First-principles data

PET-OMat-S (machine-learned potential) predicts that VCo<sub>3</sub>S<sub>4</sub> (vanadium cobalt sulfide) [P-43m, no. 215] has a lowest optical phonon frequency at Γ (imaginary shown as negative) of 102.5 1/cm.
DFT-PBEsol gives In<sub>2</sub>GaAuO<sub>6</sub> (indium gallium gold oxide) [P-1, no. 2] (keeping the ScIn<sub>2</sub>AuO<sub>6</sub> lattice) a total (electronic + ionic) dielectric constant of 23.4.
DFT-PBEsol predicts that TaTiSi<sub>2</sub> (tantalum titanium silicide) [Pmn2<sub>1</sub>, no. 31] (keeping the ZrTiSi<sub>2</sub> lattice) has a calculated band gap E<sub>g</sub> of 0.00 eV.
PET-OMAD-S (machine-learned potential) predicts that IrPdSi [F-43m] (remark: without LO-TO splitting) has an ω<sub>max</sub>(Γ) of 367 1/cm.
DFT-PBEsol gives YHfInAl [P4mm] a formation energy of -0.35 eV atom⁻¹.
HSE06+D3(BJ) predicts that GeTe<sub>2</sub> [P2<sub>1</sub>/c, no. 14] (under an applied pressure of 3 GPa) has a N(E) within ~0.4 eV of E<sub>F</sub> of 0.146 states/eV per atom.
DFT-r2SCAN gives Ga2AlP2Sb [I-4m2] a CBM effective mass of 0.14 mₑ.
HSE06+D3(BJ) predicts that InSbTe<sub>3</sub> [Cm, no. 8] has a cell volume per atom of 29.8 Å³/atom.
GW (G₀W₀@r²SCAN) predicts that Au<sub>2</sub>Cu<sub>2</sub>TiS<sub>4</sub> (gold copper titanium sulfide) [I-42m, no. 121] has a calculated min. direct gap of 1.292 eV.
AM05 gives intermetallic CrPd<sub>4</sub> [I4/m, no. 87] (remark: not the ground state) a calculated band gap E<sub>g</sub> of 0.00 eV.
Experiment gives unstrained Mn2CoSn (F-43m) a saturation moment per atom of 0.745 μB (polycrystal, 5 K, SQUID). DFT-HSE06 gives Mn2CoSn [F-43m] (+2% biaxial strain in the (111) plane) (remark: doubtful: the run may have ended in a false, metastable or unconverged electronic or spin state) a magnetization M of 2.34 Bohr magnetons per atom.
DFT-PBEsol gives Nb3Al5As [C2] a formation energy of -0.33 eV atom⁻¹.